## Zr3GeO8 in I-42m, no. 121
r²SCAN results
formation energy from the elements: -3.3 eV atom⁻¹

## LaCuC in P42/mmc, no. 131, (102) surface plane
r²SCAN results
surface energy γ: 1.3 J/m²

## Pt2AuGa in P4/nmm, no. 129, (103) surface plane
r²SCAN results
surface energy γ: 1.2 J/m²

## LaGdAc2O6 in Pm
r²SCAN results
cell volume per atom: 17 Å³ per atom

## Ni3Sb in Pmmn, no. 59
GGA-PBEsol results
theoretical energy band gap: 0.0 eV

## FeHf2Te2 in R3m, no. 160
r2SCAN+rVV10 results
magnetic moment: 0.1 μB/atom

## TbNi2Ge2 in I4/mmm, no. 139
r²SCAN results
formation energy from the elements: -0.7 eV atom⁻¹

## Na7Lu8CuS16 in Cm, no. 8
r²SCAN results
formation energy from the elements: -2.0 eV atom⁻¹

## NaIO3 in Pnma
HSE results
theoretical minimum direct energy gap: 5.31 eV

## MoS2 containing 10^19 Nb atoms/cm³, grown at 1100 °C and anion richness 0.7 (0 = anion-poor, 1 = anion-rich)
VASP (PBEsol with hybrid band edges) results
log10 of the hole concentration in cm⁻³: 17.83
acceptor depth: 0.177 eV
decimal logarithm of the solubility in atoms per cubic centimetre: 20.48
dopant supersaturation: -0.883 eV

## ThGeSe in P21/m
r2SCAN+rVV10 results
formation energy from the elements: -1.5 eV atom⁻¹

## NV (q = −1) in diamond in the strain state (−2%, +1%, −0.5%)
VASP (PBE) results
D: 3027 MHz
E: 60.3 MHz
b(¹³C) at C1: 26.1 MHz

## Ca3La8N9H2 in C2/m, no. 12, (40-3) surface plane
r2SCAN+rVV10 results
surface energy γ: 0.9 J/m²

## Na2LaPt2 in P-3m1, no. 164
r2SCAN+rVV10 results
magnetic moment: 0.0 μB/atom

## RbYZnTe3 in R3m, no. 160
r2SCAN+rVV10 results
mass per unit volume: 5.08 g/cm³
decomposition energy (negative if stable): 42 meV per atom
atomisation energy per atom: 3.64 eV atom⁻¹

## BeW2S7 in C2, no. 5
r2SCAN+rVV10 results
mass per unit volume: 3.66 g/cm³
decomposition energy (negative if stable): 331 meV per atom
atomisation energy per atom: 4.69 eV atom⁻¹

## Si: silicon with 3 B, 1 N and 1 H added, and 3 Si removed, in charge state −2, structure 12bf53
Our DFT code (PBEsol) results
ΔE vs. initial structure: -2.03 eV

## TiPtAl in P63/mmc, no. 194
r²SCAN results
formation energy from the elements: -1.0 eV atom⁻¹

## CeAsH in P63/mmc, no. 194, (10-12) surface plane
r2SCAN+rVV10 results
surface energy γ: 1.3 J/m²

## K5Na(IO3)6 in P1, no. 1
r²SCAN results
magnetic moment: 0.0 μB/atom

## Er2Ru2Sn in Cmmm
r²SCAN results
cell volume per atom: 22 Å³ per atom

## GaN: GaN with 2 Mg, 1 O and 2 H added, and 2 Ga and 1 N removed, in charge state −1, structure c22b07
Our DFT code (PBEsol) results
ΔE vs. initial structure: -2.24 eV

## crystal of AlN with magnesium doping of 10^17.9 per cm³, thermally annealed at 650 °C following 650 °C growth at anion share 1 under hydrogen at 10^0 bar
VASP (PBEsol with hybrid band edges) results
remark: hydrogen from H2 or its compound with the anion, whichever gives it the lower chemical potential
acceptor depth: 1.22 eV

## Rb2Zn3O4 in C2/c
HSE results
theoretical minimum direct energy gap: 3.20 eV

## Cs3Tl2Br9 in P-3m1, no. 164
r2SCAN+rVV10 results
cell volume per atom: 35 Å³ per atom

## HfN/AlN/GaN heterostructure under −2% strain with a 14-monolayer barrier and In in plane 4 of the channel
GGA-PBEsol results
remark: planes in order from the GaN
sheet carrier density: 40.6 10¹²/cm²
mean barrier height ⟨ΦB⟩: 1.36 eV
smallest buckling of any nitride plane: 0.59 Å
2D electron gas depth: 7.64 Å
energy difference between subbands: 1.08 eV

## TON-type SiGeO4 with 12 CF2 bridges
r2SCAN-D4 results
BE of H2O: 22.5 kJ/mol
volumetric mass density: 2.84 g/cm³

## VIrGe in Pnma, no. 62, spin-unpolarized
r²SCAN results
cell volume per atom: 14 Å³ per atom

## LaRhGe in Pnma
r²SCAN results
cell volume per atom: 20 Å³ per atom

## KZr3Se4 in P-6m2, (0001) surface
r²SCAN results
electron work function: 2.1 eV

## tetragonal CuI
r²SCAN results
electronic contribution to the dielectric constant from r2SCAN: 5.88
observed: CuI (F-43m): electronic permittivity = 4.84

## Co3P4 in C2/m, (101) surface
RPBE results
RPBE adsorption energy of C: 2.38 eV
E_ads of CH3 (RPBE): 0.13 eV
C adsorption energy minus CH3 adsorption energy (RPBE): 2.25 eV